Calculated properties

Compound	Symmetry	Case	experiment	Theory	Remark	Result
ordered Ta0.5Nb0.5Co3Al2	I4/mmm	-	-	PET-OMat-S (machine-learned potential)	-	Voigt–Reuss–Hill shear modulus 95.73 GPa; VRH Young's modulus 245.2 GPa; maximum phonon frequency at Γ (simulation cell) 387.0 cm^-1; ΔH_mix relative to NbCo3Al2 (P4/mmm) and TaCo3Al2 (P4/mmm) -0.021 meV/atom; νH 0.281; isotropic aggregate VP 6.197 km s⁻¹
AuSiAs	R3m	-	-	DD-RSH-CAM	-	calculated band gap 1.2 eV
BaSrCoPdN	Imma	-	-	DFT-r2SCAN	-	mean atomic volume 22 A^3/atom
lanthanum tantalum silicide LaTaSi3	P6_3/mmc	-	-	DFT-PBEsol	-	mean atomic volume 19 A^3/atom
Ta-Pt-Pd compound Ta2PtPd	Cmmm	ε_biax = +1.5% in the (001) plane, all other strains zero	-	DFT-PBEsol	without LO-TO splitting	highest-frequency Γ mode without LO–TO splitting 187 cm^-1
B19 TiPt	-	+3% [001] uniaxial strain	-	DFT-r2SCAN	-	softest optical mode frequency at q = 0 (negative if unstable) 65.87 cm^-1
ordered Al0.5In0.5P	Pmn2_1	-	Al0.5In0.5P (zincblende random alloy, F-43m): smallest direct gap = 2.6 eV (film, low-temperature optical absorption)	DFT-HSE06	-	calculated Eg (direct) 2.295 eV
calcium tin bromide CaSnBr4	C2/m	-	-	DFT-r2SCAN	-	calculated Eg (direct) 2.958 eV
AlB2-type YB2	-	-	-	DFT-r2SCAN	-	softest optical mode frequency at q = 0 (negative if unstable) 351.7 cm^-1
ordered MgAu2Se0.5S3.5	P1	-	-	DFT (LDA)	doubtful: it includes the strain energy of another functional's geometry	formation energy from the elements -0.5 eV atom⁻¹
magnesium aluminum selenide MgAl2Se4	Fd-3m	-	-	DFT-HSE06	-	calculated band gap 2.6 eV
silver aluminum sulfide AgAlS2	P3m1	(0001) plane strained biaxially by -1.5%	-	WC	-	strain energy 4.002 meV/atom; mean in-plane stress σ∥ (positive = tensile) -2.437 GPa
AgTeF6	Fm-3m	ε_biax = +2.4% in the (111) plane, all other strains zero	-	DFT-r2SCAN	-	mean nearest-neighbor separation 2.038 angstrom; minimum distance from F to its nearest neighbors 1.989 angstrom; d_max from F to its first coordination shell 1.989 angstrom
Ba-La-Ag compound BaLa2Ag3	P4/mmm	-	-	r2SCAN+SOC	-	formation energy from the elements -0.2 eV atom⁻¹
Ti-Co-Ni compound Ti4Co7Ni	P2/m	-	-	DFT-HSE06	-	mean atomic volume 12 A^3/atom
Zn-Al-Sn-Bi compound ZnAl2SnBi4	I-42m	-	-	DFT-r2SCAN	-	electronic density of states near the Fermi level (within about 0.2 eV) 0.029 states/eV per atom
SrGe2Se3	P-3m1	-	-	optB88-vdW	-	directional harmonic mean hole mass ⟨1/mh*⟩⁻¹ 0.319 mₑ
Fe7Pt	Im-3m	on the lattice of Fe7Ni	-	DFT (LDA)	-	magnetization M 1.8 μ_B/atom
PdTe2	P-3m1	-1% uniaxial strain along [11-20]	-	DFT-HSE06	-	softest optical mode frequency at q = 0 (negative if unstable) 62.94 cm^-1
wurtzite BeO	-	(10-10) plane strained biaxially by +2%	unstrained BeO (P63mc): thermal conductivity = 210 W/(m K) (300 K); unstrained BeO (bromellite, P63mc): thermal conductivity = 370 W/(m K) (in the basal plane); unstrained BeO (wurtzite, P63mc): thermal conductivity = 250 W/(m K) (ceramic)	DFT-PBEsol	-	softest optical mode frequency at q = 0 (negative if unstable) 315.6 cm^-1; directionally averaged lattice thermal conductivity κL at 300 K 290.8 W/(m K); κ_lat ⊥ c at 300 K 297.9 W/(m K); c-axis component of the lattice thermal conductivity tensor at 300 K 276.6 W/(m K); average lattice thermal conductivity of the isotopically pure crystal at 300 K 296.9 W/(m K)
indium gallium aluminum phosphide InGaAlP3	Cm	-	-	DSH	-	calculated Eg (direct) 2.544 eV
barium indium nitride BaInN	P4/nmm	-	-	DFT-HSE06	-	calculated band gap 0.0 eV
gamma-MoC	P-6m2	-	-	HSE03	-	mean atomic volume 10 A^3/atom
Fe-Al-Sn compound Fe3Al2Sn	P-3m1	-	-	r2SCAN+SOC	-	electronic density of states near the Fermi level (within about 0.2 eV) 0.951 states/eV per atom; largest on-site spin moment 1.962 Bohr magnetons; maximum on-site orbital magnetic moment (absolute value) 0.072 Bohr magnetons
Hf-Nb-W-Al compound Hf4NbWAl6	C2/m	-	-	DFT-PBEsol	-	bulk elastic modulus 133 GPa
Hf-Ta-Nb-Mo compound HfTaNbMo3	Cmm2	-	-	DFT-PBEsol	without LO-TO splitting	highest-frequency Γ mode without LO–TO splitting 227 cm^-1
Ni-Cu-Ga compound Ni2CuGa	I-4m2	-	-	PET-OMat-S (machine-learned potential)	-	mean atomic volume 12 A^3/atom
lead tin telluride Pb4SnTe5	R-3m	(0001) plane strained biaxially by -3%	-	MACE-MPA-0 (machine-learned potential)	-	strain energy 10.55 meV/atom; mean in-plane stress σ∥ (positive = tensile) -1.630 GPa
ordered MgCuAs0.5P0.5	Imma	-	-	DFT-r2SCAN	-	avg. distance from P to its 9 NNs 2.620 angstrom
fluorite-type FeSi2	-	-	FeSi2 (β, Cmce): band gap = 0.87 eV (pseudo-direct, approximate)	GW (G0W0 from PBE)	-	calculated band gap 0.0 eV
In5NP2As2	R3m	-2.4% biaxial strain in the (0001) plane	-	DFT-r2SCAN	-	softest optical mode frequency at q = 0 (negative if unstable) 31.92 cm^-1
ε-Ag3Sn	-	(001) plane strained biaxially by +1%	unstrained Ag3Sn (Pmmn): band gap = 0 eV (a metal, no gap)	DFT-PBEsol	-	calculated band gap 0.0 eV